| Crystal | Symmetry | Method | Remark | Result | lab value |
|---|---|---|---|---|---|
| zinc telluride (ZnTe) | F4̄3m | r2SCAN+rVV10 | of the electrons alone, at long wavelengths | refractive index 2.79; birefringence 0.000 | refractive index 2.8 (zincblende, at 1030 nm) |
| W₂YbLiO₈ | P2/c | DFT-HSE06 | - | volume 12.1 Å³/atom | volume 11.82 Å³/atom (diffraction) |
| Ti₄Sm₂BaO₁₂ | Pm | DFT-HSE06 | - | lattice constant a 12.142 Å; lattice constant b 7.599 Å; lattice constant c 22.499 Å; cell angle β 90.40 degrees | - |
| alpha-CoI2 | P-3m1 | HSE06+D3 | D3 may have made this false; in its own antiferromagnetic order | net magnetic moment 0.00 μB/atom | - |